{"formula": "AcAg", "sg": "#221", "xc": "DFT (r2SCAN)", "magnetic moment [μB per atom]": 0.00}
{"formula": "TlSbTe2", "sg": "#166", "xc": "r²SCANh", "calculated energy band gap [eV]": 0.60}
{"formula": "HfTi3C2(10-12) surface", "sg": "#164", "xc": "DFT (r2SCAN)", "γ_surf [J/m2]": 2.09}
{"formula": "Pd7In3", "sg": "#12", "xc": "DFT (r2SCAN)", "ΔE_f [eV/atom]": -0.54}
{"formula": "β-Rh2As(2 1 0) surface", "xc": "DFT (PBEsol)", "WF [eV]": 4.88}
{"formula": "SrN2", "sg": "#139", "xc": "r²SCAN+rVV10", "cell volume per atom [Å³ per atom]": 15.2}
{"formula": "Ag2AlBS4", "sg": "#82", "xc": "DFT (r2SCAN)", "remark": "no self-trapped carrier was found", "hole self-trapping energy [eV]": 0.00}
{"formula": "BeGeN2", "sg": "#21", "experiment": "BeGeN2 (Pmc21): band gap = 4.9 eV (powder, diffuse reflectance)", "xc": "hybrid DFT (HSE06)", "calculated E_g^dir [eV]": 4.46}